{"compound": "HfZrTaS6", "system": "neutral S vacancy (next to 1 Hf and 2 Zr) in a sheet, 27-atom cell", "method": "GGA-PBE", "remark": "doubtful", "work function [eV]": 5.24}
{"compound": "Cu2Sb-type MnAlGe", "space_group": "P4/nmm, #129", "method": "GGA-PBEsol", "density of states within about 0.2 eV of the Fermi level [states/eV per atom]": 0.533, "spin polarisation near the Fermi level [%]": -49.87, "largest spin moment on one atom [μB]": 1.734, "lab value": "ordered moment 1.4 μB (powder, for Mn, neutron diffraction)"}
{"compound": "defect chalcopyrite ZnGa2S4", "system": "substitutional N impurity at the S site (N_S), 1-in-20 replacement", "method": "r²SCAN", "substitution energy [eV]": 2.71}
{"compound": "rock-salt ZnS", "space_group": "Fm-3m, #225", "method": "LDA", "calculated band gap [eV]": 0.00, "lab value": "ZnS (phase not stated): band gap 3.68 eV (bulk, approximate value)"}
{"compound": "NaGa4", "space_group": "I4/mmm, #139", "system": "(100) slab, d_slab = 8.4 Å", "method": "rev-vdW-DF2", "work function [eV]": 4.03}
{"compound": "In3Ga3P3SbAs2", "space_group": "Cm, #8", "method": "PET-OMAD-S (machine-learned potential)", "bulk modulus [GPa]": 59}
{"compound": "Ta2O5", "space_group": "Pmmn, #59", "system": "(010) slab, d_slab = 6.5 Å", "method": "GGA-PBEsol", "surface energy [J/m2]": 0.78}
{"compound": "Hf2TiNiSi4", "space_group": "Pm, #6", "method": "LDA", "calculated band gap [eV]": 0.00}
{"compound": "zinc-blende CdS", "space_group": "F-43m, #216", "system": "(110) slab, d_slab = 16.8 Å", "method": "rSCAN", "remark": "doubtful: it includes the strain energy of another functional's geometry", "surface energy [J/m2]": 0.45}
{"compound": "Sb2SeSTe", "space_group": "P2/m, #10", "method": "PBE+D3(BJ)", "highest zone-centre vibration of the computed cell [cm⁻¹]": 235.0, "energy of mixing from Sb2Se2Te and Sb2S2Te in the R-3m structure [meV/atom]": 0.536, "hole mass (harmonic mean over directions) [m_e]": 0.177, "shear modulus (Hill average) [GPa]": 24.25, "Young's modulus (Hill average) [GPa]": 59.90, "Poisson's ratio (Hill average)": 0.235}
{"compound": "Sc4AlN5", "space_group": "C2/m, #12", "method": "GGA-PBE", "calculated smallest direct gap [eV]": 1.346}
{"compound": "gamma-Nb4N3", "space_group": "I4/mmm", "system": "S substituting for N (site 1 of 2), 1 in 15", "method": "MACE-MPA-0 (machine-learned potential)", "substitution energy [eV]": 2.24}